* B2 ScAg in Pm-3m, +2% uniaxial strain along [001]: r2SCAN meta-GGA atomic volume 20 Å³/atom; vs experiment: unstrained ScAg (Pm-3m): volume 19.86 Å³/atom (diffraction)
* NbW$_{3}$ in Pm-3m: PET-MAD-S 1.6 (machine-learned potential) atomic volume 17 Å³/atom
* zinc telluride (ZnTe), at 0.5 gigapascals: DFT-LDA atomic volume 26 Å³/atom; vs experiment: ZnTe (F-43m) at ambient pressure: volume 28.22 Å³/atom (diffraction)
* HfBe in Cmmm: GGA-PBEsol atomic volume 15 Å³/atom
* WC-type molybdenum phosphide: GGA-PBEsol atomic volume 14 Å³/atom; vs experiment: volume 14.35 Å³/atom (diffraction)
* SiGe in P-6m2, (10-10) in-plane biaxial strain of -2.4%: GFN1-xTB (tight binding) atomic volume 22 Å³/atom
* rock-salt BaTe in Fm-3m, -2% biaxial strain in the (001) plane: MACE-MPA-0 (machine-learned potential) atomic volume 43 Å³/atom; vs experiment: unstrained BaTe (Fm-3m): volume 42.62 Å³/atom (diffraction)
* titanium aluminide (TiAl) in P2/m: r2SCAN meta-GGA atomic volume 16 Å³/atom